DFT results

According to rev-vdW-DF2, CS₂ (space group No. 60) has a volume per atom of 25.7 A^3/atom.

At the HSE level, FeAl (space group Pm-3m) (+2% uniaxial strain along [110], other dimensions held) (remark: doubtful: the cells may be in different spin or electronic states, so their differences needn't come from the stated change) shows a magnetic moment of 1.19 μ_B/atom.

At the MACE-MPA-0 (machine-learned potential) level, Ba₄PtOI₂ (space group No. 10) (remark: without LO-TO splitting) shows an ω_max(Γ) of 171 cm^-1.

According to GGA-PBEsol, MgScGa₆ (space group No. 123) has a ΔEf of -0.30 eV per atom.

According to HSE12s, NaScS₂ (space group No. 194) has a volume per atom of 20.3 A^3/atom.

According to r²SCAN, Au₃NbTe₄ (space group No. 111) has a volume per atom of 28.8 A^3/atom.

At the HSE level, MgCoSn (space group P4/nmm) (on the lattice of MgCoGe) shows an electronic density of states near the Fermi level (within about 0.2 eV) of 0.295 states/eV per atom, an elastic constant C11 of 275.3 GPa, an elastic constant C12 of 125.1 GPa, an elastic constant C13 of 89.67 GPa, an elastic constant C33 of 263.4 GPa and an elastic constant C44 of -15.62 GPa.

At the PET-OMat-S (machine-learned potential) level, bcc Ge shows a volume per atom of 19.6 A^3/atom. Experiment gives Ge (Fd-3m) a volume of 22.63 Å³/atom (298 K, diffraction).

According to rev-vdW-DF2, WS₂ (space group No. 187) (+1.5% biaxial strain in the (0001) plane, other dimensions held) has a direction-averaged hole mass mh (harmonic mean) of 0.703 m0, a total energy per atom referenced to zero strain of 6.898 meV atom⁻¹ and a mean biaxial stress (tension positive) of 4.058 GPa. Experiment gives WS2 (single layer, P63/mmc) a hole mass of 0.4 m_e (monolayer, film, 110 K, ARPES).

At the r²SCAN level, Hf4Ta4MnRu7 (space group P-43m) shows an electronic density of states near the Fermi level (within about 0.4 eV) of 0.729 states/eV per atom.

At the HSE06+D3(BJ) level, B₂NP (space group No. 51) (remark: doubtful: it includes the strain energy of another functional's geometry) shows a ΔEf of -0.27 eV per atom.

At the MACE-MPA-0 (machine-learned potential) level, MoW₆Al (space group No. 123) shows a volume per atom of 15.9 A^3/atom.

At the PBEsol+DMFT level, TiFePb (space group No. 63) shows a largest local d moment surviving at long times in the paramagnet of 0.705 μB, a maximum instantaneous local moment of a d shell of 1.878 μB and a mass enhancement m*/m of 1.717.

According to GGA-PBEsol, Pb₂ZnSn₃S₆ (space group No. 12) has a strong optical absorption onset E_onset at 10 μm⁻¹ of 1.143 eV, a reflectance at 589 nm of 48.45 %, a refractive index at a wavelength of 589 nm of 4.724, an absorption index k at 589 nm of 1.972, a refractive index at a wavelength of 193 nm of 1.079 and an absorption index k at 193 nm of 1.860.

At the r2SCAN-L level, HBr (space group No. 225) (at 1.5 GPa) shows an electronic density of states near the Fermi level (within about 0.2 eV) of 0.426 states/eV per atom and a ⟨vF⟩ of 3.680 10⁵ m/s.

According to GGA-PBEsol, Cs₂NbBr₄I₂ (space group No. 139) (on the lattice of Rb2NbBr4I2) has a calculated band gap of 0.00 eV.